Zn2Be2TeSe3 (Pc) by HSE06 hybrid DFT => theoretical least direct gap 3.20 eV, theoretical band gap with spin-orbit coupling 3.01 eV
Os3As2S4 (P21/c) by HSE06 hybrid DFT => theoretical least direct gap 0.73 eV, theoretical band gap with spin-orbit coupling 0.54 eV
MgGeO3 ilmenite by HSE06 hybrid DFT => theoretical least direct gap 6.08 eV [lab value: MgGeO3 (Pbca): optical gap = 5.68 eV (polycrystal, 295 K, diffuse reflectance)]
Rb3Zr2I7 (Amm2) by HSE06 hybrid DFT => theoretical least direct gap 0.71 eV
LaCdON (R-3m) by HSE06 hybrid DFT => theoretical least direct gap 1.85 eV
Li3Ag2AuSc2Ga4O12 (C2/m) by r2SCAN meta-GGA => theoretical least direct gap 2.61 eV
Ag2BeSiSe4 (Pc) by HSE06 hybrid DFT => theoretical least direct gap 2.55 eV
Ag3AuIn2(SO4)6 (P-1) by r²SCANh => theoretical least direct gap 1.49 eV, density 4.51 g/cm³, energy above competing phases 22 meV/atom
Y7H2O7F5 (R3) by HSE06 hybrid DFT => theoretical least direct gap 5.43 eV
CsScTe4 (I41/a) by r²SCAN+rVV10 => theoretical least direct gap 0.54 eV
BiInO2F2 (Pbcm) by r²SCAN+rVV10 => theoretical least direct gap 3.51 eV
MgZnMo4O8 (F-43m) by r²SCAN+U => theoretical least direct gap 2.86 eV
LaInSe2 (R-3m) by r2SCAN meta-GGA => theoretical least direct gap 2.08 eV
HgNb6S14 (P1) by HSE06 hybrid DFT => theoretical least direct gap 0.24 eV
Heusler Ru2HfSn (Fm-3m) by HSE06 hybrid DFT => theoretical least direct gap 0.39 eV, theoretical band gap with spin-orbit coupling 0.33 eV
Sr2Ca3V3O13 (P1) by HSE06 hybrid DFT => theoretical least direct gap 3.91 eV
MgZn2SnPN5 (P21) by HSE06 hybrid DFT => theoretical least direct gap 3.09 eV, theoretical band gap with spin-orbit coupling 3.01 eV
HfAuIn (F-43m) by HSE06 hybrid DFT => theoretical least direct gap 1.18 eV, theoretical band gap with spin-orbit coupling 0.52 eV
BaSr3Ti2Ge2O12 (P4/mmm) by HSE06 hybrid DFT => theoretical least direct gap 3.35 eV, theoretical band gap with spin-orbit coupling 2.95 eV
P-phase NaNbO3 (Pbcm) by HSE06 hybrid DFT => theoretical least direct gap 3.87 eV [lab value: smallest direct gap = 4.45 eV (295 K, spectroscopic ellipsometry)]
BaTiN2 (P3121) by HSE06 hybrid DFT => theoretical least direct gap 2.48 eV
CsSe4S5 (P1) by r²SCAN+rVV10 => theoretical least direct gap 1.33 eV
Cu2SiTe3 (Cc) by HSE06 hybrid DFT => theoretical least direct gap 0.95 eV, theoretical band gap with spin-orbit coupling 0.67 eV
Sr2PbO4 (Pbam) by HSE06 hybrid DFT => theoretical least direct gap 2.83 eV [lab value: optical gap = 1.75 eV (roughly, at room temperature, by diffuse reflectance, on a powder)]